Calculated properties

2H-gold by SevenNet-l3i5 (machine-learned potential) -> V/N 18.2 Å³/atom; vs measured: volume 17.77 Å³/atom (diffraction)
Pt3Ta (space group P-6m2, #187) by MACE-MPA-0 (machine-learned potential) -> formation energy from the elements -0.32 eV atom⁻¹
CGaLaScY (space group Pmmm, #47), 3/3 superlattice by OFR2 (remark: doubtful: it includes the strain energy of another functional's geometry) -> formation energy from the elements -0.52 eV atom⁻¹
Ti6TaNb (space group P21/m), 2 + 2 superlattice by TASK -> DOS near EF (about ±0.4 eV) 1.105 states/eV per atom
GeO4Ti (space group Cmmm, #65), 1/1 superlattice by HSE06 hybrid DFT -> onset of the high-absorption region (α ≥ 10/μm) 4.931 eV, reflectance R at λ = 589 nm 13.58 %, k (589 nm) 0.000, n(193 nm) 1.945
ClIO4PbSb2Sn (space group Amm2, #38), 1/1 superlattice by DFT (PBEsol) (remark: doubtful: it relaxed to a cell whose proportions differ from the given one's by over 8%) -> bulk modulus K 39 GPa
Au2CuPdPt2Ti2 (space group P-4m2, #115), 2/2 superlattice by SevenNet-l3i5 (machine-learned potential) -> V/N 15.6 Å³/atom
2H delafossite copper aluminum dioxide by HSE06 hybrid DFT -> unit-cell edge length a 2.855 Å, c 11.29 Å, ρ_calc 5.108 g/cm³, mean distance to the closest neighbouring atom 1.873 Å, average distance between Al and its 6 nearest neighbours 1.908 Å; vs measured: a = 2.863, c = 11.314 Å (delafossite, 2H); CuAlO2 (rhombohedral, R-3m): density 5.104 g/cm³ (X-ray)
Zr2PtCo3Ge4 (space group P-4m2) by HISS -> theoretical band-gap energy 0.00 eV
A15 Nb3Sn (space group Pm-3n) by r2SCAN meta-GGA (remark: doubtful: the average over energy may be far from the value at the Fermi level itself, and can even change the other way) -> DOS near EF (about ±0.4 eV) 1.105 states/eV per atom
NbS4Ta (space group P-3m1, #164), 4/4 superlattice by OFR2 -> DOS near EF (about ±0.4 eV) 0.674 states/eV per atom
Lu2NbO8Ta (space group P-1, #2), 2/2 superlattice by DFT (PBEsol) -> V/N 11.7 Å³/atom
CoFe3 (space group Pmmn, #59) by r2SCAN meta-GGA (remark: doubtful: it relaxed to a cell whose proportions differ from the given one's by over 8%) -> theoretical band-gap energy 0.00 eV
Ba2CuAgSb2 (space group P-3m1), 2 + 2 superlattice by r2SCAN meta-GGA -> bulk modulus K 46 GPa
FeMn5 (space group Cmmm, #65) by r2SCAN meta-GGA (remark: doubtful) -> G_VRH 77.99 GPa, VRH-averaged elastic modulus E 182.6 GPa, maximum phonon frequency at Γ (simulation cell) 307.0 1/cm, νH 0.171, polycrystalline longitudinal sound velocity 5.279 km s⁻¹, transverse elastic wave velocity in the polycrystal 3.326 km s⁻¹
Al2Se3 (dialuminum triselenide) (space group Imm2, #44) by DFT (PBEsol) -> V/N 24.6 Å³/atom; vs measured: Al2Se3 (Cc): volume 24.63 Å³/atom (diffraction)
CoMnSi (space group Pnma, #62) by PET-OMat-S (machine-learned potential) -> V/N 11.9 Å³/atom; vs measured: volume 12.27 Å³/atom (diffraction)
Fe2Li2NbSn2Ta (space group P-4m2, #115), 1/1 superlattice by r2SCAN meta-GGA -> ρ_calc 9.251 g/cm³, mean distance to the closest neighbouring atom 2.644 Å, unit-cell edge length a 4.324 Å, c 6.115 Å, average distance between Nb and its 8 nearest neighbours 2.649 Å, average distance between Ta and its 8 nearest neighbours 2.647 Å
Cd3S2Te4Zn3 (space group Pm, #6) by DFT (PBEsol) (remark: doubtful: the gap is so narrow that the bands may be inverted) -> electron band mass 0.07 m0
Co4Rh (space group I4/m, #87) by r2SCAN meta-GGA (remark: doubtful: it includes the strain energy of another functional's geometry) -> formation energy from the elements 0.00 eV atom⁻¹
Pb3SSeSn3Te4 (space group P1, #1), 2/2 superlattice by HSEsol -> theoretical band-gap energy 0.27 eV
Cu3Ti2 (space group P4/nmm, #129) by vdW-DF2 -> DOS near EF (about ±0.4 eV) 0.577 states/eV per atom, spin polarization ratio near the Fermi energy 1.21 %, highest spin magnetic moment among all atomic sites 0.271 μB
HfCu (space group P4/nmm) by MN12-SX -> theoretical band-gap energy 0.00 eV
Co2RhTi (space group P4/mmm, #123) by r2SCAN meta-GGA -> C33 348.4 GPa, C44 173.8 GPa, maximum phonon frequency at Γ (simulation cell) 265.2 1/cm, νH 0.275, polycrystalline longitudinal sound velocity 6.681 km s⁻¹, transverse elastic wave velocity in the polycrystal 3.721 km s⁻¹